DFT results

tetragonal Ge2ZrHfO6 (space group P4/mmm) by GGA-PBE -> bulk modulus 164 GPa
rhombohedral In2Al3P2As3 (space group R3m) by GFN1-xTB (tight binding) -> bulk modulus 64 GPa
hexagonal NbSi2 by GGA-PBE -> bulk modulus 175 GPa [experimental value: bulk modulus 191.5 GPa (single crystal, resonant ultrasound spectroscopy)]
tetragonal HfBrCl (space group P4/nmm) by PET-OMat-S (machine-learned potential) -> bulk modulus 79 GPa
tetragonal ordered Ge0.75Si0.25 (space group P-4m2) by GFN1-xTB (tight binding) -> bulk modulus 73 GPa
orthorhombic BaPbHf2O6 (space group Pmm2) by SevenNet-0 (machine-learned potential) -> bulk modulus 146 GPa
monoclinic Hf2Pt2S7Se (space group Cm) by PET-OMat-S (machine-learned potential) -> bulk modulus 42 GPa
rhombohedral InSbSe2Te (space group R3m) by PET-OMat-S+D3(BJ) (machine-learned potential) -> bulk modulus 39 GPa